Simulation summary

Crystal  Space group  System  Theory  Remark  Result  experiment
PdNiGe  P4/nmm  under uniaxial strain of +0.5% in the [001] direction  DFT (PBEsol)  -  ρ<sub>0λ</sub> along c 32.20 10⁻¹⁶ Ω m²; E(ε) − E(0) 0.232 meV/atom; uniaxial stress (tension positive) 1.067 GPa  -
HfGe2TiO8  Cmm2  -  HSE06 hybrid DFT  -  calculated band gap 3.55 eV  -
Ba2LaTaO6  C2/m  -  MN12-SX  -  calculated band gap 5.20 eV  -
Ti2ZnGe3  Amm2  -  HSE12s  -  calculated band gap 0.00 eV  -
CdGa<sub>2</sub>Te<sub>2</sub>Se<sub>2</sub>  C2  -  r2SCAN meta-GGA  without LO-TO splitting  top zone-centre optical mode 236 cm-1  -
MgCdZnO<sub>3</sub>  P3m1  (0001) biaxial strain, ε = -0.5%  DFT (PBEsol)  -  E(ε) − E(0) 0.357 meV/atom; average in-plane normal stress (+ tensile, − compressive) -0.944 GPa  -
ZnTe  P6<sub>4</sub>22  uniaxial strain ∥ [0001]: +2.25%, transverse dimensions constant  HSE06 hybrid DFT  -  mean nearest-neighbour distance 2.720 Å; shortest Zn–neighbor distance in the first coordination shell 2.720 Å; maximum first-shell bond length around zinc 2.720 Å  -
SrZnO<sub>2</sub>  Pnma  pressure: 12 GPa  PET-MAD-S 1.6+D3(BJ) (machine-learned potential)  -  lowest zone-centre optic mode frequency (negative when imaginary) 63.60 cm-1  -
SrMgAu2In2  P-3m1  -  HSE06 hybrid DFT  -  C<sub>33</sub> 68.49 GPa; C<sub>44</sub> 18.06 GPa; ν<sub>H</sub> 0.348; polycrystalline longitudinal sound velocity 3.105 km s⁻¹; transverse acoustic velocity v<sub>T</sub> in polycrystalline form 1.497 km s⁻¹; Debye temperature from elastic wave velocities 172.6 K  -
ScInN<sub>2</sub>  C2/m  -  DD-RSH-CAM  -  calculated direct band gap 2.683 eV  -
Mg<sub>2</sub>Pb<sub>3</sub>  R-3m  -  rVV10  -  calculated band gap 0.00 eV  -
SnO2  C2/m  -  rigid-ion Morse (force field)  -  volume per atom 13.7 Å^3/atom  SnO2 (P42/mnm): volume = 11.92 Å³/atom (diffraction)